When Ti2GeO5 (space group P21/c) is calculated with r²SCAN+U, the theoretical density is 4.32 g/cm3 and the decomposition energy ΔE_d (compound minus competing phases) is 34 meV/atom.

We ran r²SCAN+rVV10 on cinnabar-type HgSe (space group P3221) and found that its formation energy from the elements is -0.25 eV per atom. As measured, HgSe (F-43m) has a formation enthalpy of -43.3 kJ/mol, or -0.224 eV/atom.

We ran the RPA on formation and cohesion (on r²SCAN's orbitals) on zinc-blende ZnS (space group F-43m) and found that its formation energy E_f at the RPA level is -1.03 eV per atom and its cohesive energy in the random-phase approximation is 2.95 eV per atom. Measurements on it find a formation enthalpy of -205 kJ/mol (zincblende, 298 K) and a cohesive energy of 3.17 eV per atom (β, 298 K).

We ran r2SCAN on FeNi3 (20-21) (space group P63/mmc) and found that its γ_surf is 2.48 J/m^2.

We ran r2SCAN on AcMn2Si2 (space group I4/mmm) and found that its bulk elastic modulus is 80 GPa.

When Ag10W3O14 (space group P2) is calculated with HSE06, the formation energy from the elements is -0.94 eV per atom.

We ran r2SCAN on ZrIrB2 (space group Pnma) and found that its shear modulus is 104 GPa and its elastic modulus is 274 GPa.

We ran HSE06 on MgSc2S4 (space group Pbam) and found that its calculated smallest direct gap is 1.69 eV. When MgSc2S4 (Fd-3m) is measured, the band gap is 3.0 eV (powder, 300 K, optical).

We ran r²SCAN+rVV10 on Sc4Ge4NO2F27 (space group P1) and found that its theoretical density is 3.07 g/cm3 and its atomization energy per atom is 4.86 eV per atom.

When NiGeWO6 (space group P42nm) is calculated with r²SCAN+U, the formation energy from the elements is -1.88 eV per atom.

We ran r2SCAN on ScWGe2 (space group I4/mmm) and found that its net magnetic moment μ is 0.00 Bohr magnetons per atom.

We ran r²SCAN+rVV10 on Sc3MgPtP5 (space group Cmcm) and found that its calculated E_g is 0.00 eV.

When WMo2O7 (space group P21) is calculated with r²SCAN+rVV10 (remark: the magnetic order is undecided), the maximum local magnetic moment is 0.12 μB, the μ_0M_s is 0.00 T, the Fermi-level spin polarization magnitude is 2 % and the magnetic energy difference ΔE = E_other − E_FM (lowest-energy other order) is 0.0 meV per magnetic atom.

When TiWF6 (space group P-1) is calculated with r2SCAN, the formation energy from the elements is -2.93 eV per atom.

When Cs2SnGeCl6 (space group Fm-3m) is calculated with HSEsol, the net magnetic moment μ is 0.00 Bohr magnetons per atom.

We ran r2SCAN on Y4AgGa3 (space group C2/m) and found that its theoretical density is 5.77 g/cm3, its decomposition energy ΔE_d (compound minus competing phases) is 21 meV/atom, its atomization energy per atom is 4.12 eV per atom and its N(E_F) is 0.44 per eV per atom.